DFT results

According to r²SCAN+rVV10, downeyite (selenium dioxide) has a cell volume per atom of 14 A^3/atom. When it is measured, the volume is 14.65 Å³/atom (173 K, diffraction).